Calculated properties

| Formula | Symmetry | Case | Theory | Remark | Result | experiment |
|---|---|---|---|---|---|---|
| CrNaS2 | C2/m | - | DFT-PBE | - | average nearest-neighbor distance at the 3-coordinate S site 2.433 Å | - |
| Na2BeSiO4 | Pc | - | DFT-r2SCAN | - | calculated bandgap energy 5.30 eV | - |
| Ag2Te | Cmce | - | DFT-PBEsol | - | DOS within ~0.2 eV of EF 0.108 states/eV per atom; structural energy difference relative to the P21/c form 61.78 meV per atom | - |
| HfO8Zr3 | P-4m2 | -2.4% uniaxial strain parallel to [001] | MACE-MPA-0 (machine-learned potential) | - | V/N 11.4 Å^3/atom | - |
| gamma-Bi2Pt | - | under biaxial strain of -1.5% in the (0001) plane | DFT-r2SCAN | - | lattice strain Δd/d0 of the (0001) planes 2.136 % | - |
| FeSi-type RuSi | - | - | DFT-r2SCAN | - | bulk modulus B 222 GPa | - |
| Re2S3Se | Pm | at the lattice parameters of W2S3Se | r2SCAN+rVV10 | - | DOS within ~0.4 eV of EF 0.379 states/eV per atom | - |
| AsGaNi3Zn3 | Amm2 | - | PET-OMat-S (machine-learned potential) | without LO-TO splitting | maximum zone-center phonon frequency (no LO-TO splitting) 244 cm^-1 | - |
| olivine LiMnO4P | - | - | SCAN | not the ground state; doubtful: it includes the strain energy of another functional's geometry | formation enthalpy -2.50 eV atom⁻¹ | - |
| rock-salt PbTe | Fm-3m | - | DFT-PBEsol | without LO-TO splitting | maximum zone-center phonon frequency (no LO-TO splitting) 44 cm^-1 | highest zone-centre phonon = 31.46 cm⁻¹ (rocksalt, 296 K, inelastic neutron scattering) |
| AgBi2In | Immm | under biaxial strain of +2% in the (001) plane | DFT-PBE | - | DOS within ~0.2 eV of EF 0.524 states/eV per atom; avg. Fermi velocity vF 7.997 10⁵ m/s; average in-plane stress (tensile positive) 0.886 GPa | - |
| AuMn2Si | P4/mmm | - | DFT-r2SCAN | - | magnetic moment 0.00 Bohr magnetons per atom | - |
| CoHf2Ni2Si4 | Imm2 | pressurized to 3 GPa | DFT-PBE | - | longest Ni–neighbour distance in the first coordination sphere 2.758 Å; volumetric change -2.406 % | - |
| O3TiV | R-3 | under biaxial strain of -1% in the (11-20) plane | DFT-PBE | - | lattice parameter c 13.92 Å; density 4.752 g/cc; nearest-neighbor distance averaged over all atoms 1.956 Å; shortest V nearest-neighbour distance 2.047 Å; longest V–neighbour distance in the first coordination sphere 2.060 Å; lattice strain Δd/d0 of the (11-20) planes 1.030 % | - |
| AlAsIn2N4 | Pm | - | DFT-PBE | - | average nearest-neighbor distance at the 4-coordinate As site 2.277 Å | - |
| TiCr3N4 | Pm-3m | - | DFT-PBE | doubtful | formation enthalpy -0.71 eV atom⁻¹ | - |